{"compound": "trigonal TiSc5N6", "space_group": "P-3m1", "method": "PET-OMat-S (machine-learned potential)", "mean atomic volume [Å³/atom]": 11.2}
{"compound": "cubic ZrPbSr2O6", "space_group": "Fm-3m", "method": "DFT (PBEsol)", "mean atomic volume [Å³/atom]": 14.5}
{"compound": "tetragonal PbSn2P2", "space_group": "P-4m2", "method": "DFT (PBE)", "mean atomic volume [Å³/atom]": 25.5}
{"compound": "rhombohedral potassium niobium oxide", "space_group": "R3m", "lab value": "KNbO3 (P4mm): volume 12.98 Å³/atom (diffraction)", "method": "DFT (PBE)", "mean atomic volume [Å³/atom]": 13.4}
{"compound": "EuGe2-type CaSi2", "space_group": "P-3m1", "lab value": "volume 22.25 Å³/atom (diffraction)", "method": "DFT (PBEsol)", "mean atomic volume [Å³/atom]": 20.9}
{"compound": "cubic Ti2SrSnO6", "space_group": "Fm-3m", "method": "MACE-MPA-0 (machine-learned potential)", "mean atomic volume [Å³/atom]": 12.3}
{"compound": "cubic PbInLi2", "space_group": "Fm-3m", "method": "DFT (PBEsol)", "mean atomic volume [Å³/atom]": 20.1}
{"compound": "cubic Ga6Co7Er4", "space_group": "Im-3m", "method": "DFT (PBE)", "mean atomic volume [Å³/atom]": 15.9}
{"compound": "trigonal AlB5N6", "space_group": "P3m1", "system": "+1% axial strain in the [1-100] direction", "method": "GFN1-xTB (tight binding)", "mean atomic volume [Å³/atom]": 6.8}
{"compound": "tetragonal ordered Ba0.5Sr0.5ZrO3", "space_group": "P4/mmm", "method": "DFT (PBE)", "mean atomic volume [Å³/atom]": 14.8}
{"compound": "rhombohedral ordered Cd0.4Zn0.6S", "space_group": "R3m", "system": "biaxially strained by -1% in the (11-20) plane", "method": "DFT (PBEsol)", "mean atomic volume [Å³/atom]": 21.1}
{"compound": "tetragonal ordered Sr0.5Ca0.5RuO3", "space_group": "I-42m", "system": "-3% axial strain in the [110] direction", "method": "DFT (PBEsol)", "mean atomic volume [Å³/atom]": 11.4}
{"compound": "rhombohedral ordered AlAs0.5Sb0.5", "space_group": "R3m", "system": "biaxially strained by +2.4% in the (10-10) plane", "method": "DFT (PBE)", "mean atomic volume [Å³/atom]": 27.7}
{"compound": "trigonal ordered W0.5Mo0.5SeTe", "space_group": "P3m1", "system": "biaxially strained by -1% in the (0001) plane", "method": "PBE+D3(BJ)", "mean atomic volume [Å³/atom]": 21.4}
{"compound": "cubic FePt", "space_group": "Pm-3m", "lab value": "FePt (P4/mmm): volume 13.80 Å³/atom (diffraction)", "method": "DFT (PBE)", "remark": "not the ground state", "mean atomic volume [Å³/atom]": 14.3}
{"compound": "rhombohedral Zn2Cu3", "space_group": "R-3m", "method": "PET-MAD-S 1.6 (machine-learned potential)", "mean atomic volume [Å³/atom]": 12.4}
{"compound": "beta-trisilicon tetranitride", "system": "starting from the P63/m structure", "lab value": "volume 10.40 Å³/atom (295 K, diffraction)", "method": "DFT (PBEsol)", "mean atomic volume [Å³/atom]": 10.5}
{"compound": "orthorhombic MoTi2N3", "space_group": "Immm", "method": "PET-OMat-S (machine-learned potential)", "mean atomic volume [Å³/atom]": 9.8}
{"compound": "orthorhombic Mo5Ta", "space_group": "Cmmm", "system": "biaxially strained by +2% in the (001) plane", "method": "MACE-MPA-0 (machine-learned potential)", "mean atomic volume [Å³/atom]": 16.5}
{"compound": "monoclinic Al8C3Si3", "space_group": "C2/m", "method": "SevenNet-0 (machine-learned potential)", "remark": "doubtful: it relaxed to a cell whose proportions differ from the given one's by over 8%", "mean atomic volume [Å³/atom]": 15.5}
{"compound": "calcite (calcium carbonate)", "lab value": "volume 12.25 Å³/atom (295 K, diffraction)", "method": "PET-OMat-S (machine-learned potential)", "mean atomic volume [Å³/atom]": 12.7}
{"compound": "rhombohedral NbSc2SrO6", "space_group": "R32", "system": "at 4.5 GPa", "method": "DFT (PBE)", "mean atomic volume [Å³/atom]": 12.6}
{"compound": "orthorhombic TiWO4", "space_group": "Cmmm", "method": "MACE-MPA-0 (machine-learned potential)", "remark": "doubtful: it relaxed to a cell whose proportions differ from the given one's by over 8%", "mean atomic volume [Å³/atom]": 11.6}
{"compound": "tetragonal monostrontium ruthenate", "space_group": "P4/mmm", "lab value": "SrRuO3 (Pnma): volume 12.08 Å³/atom (diffraction)", "method": "DFT (PBE)", "mean atomic volume [Å³/atom]": 12.5}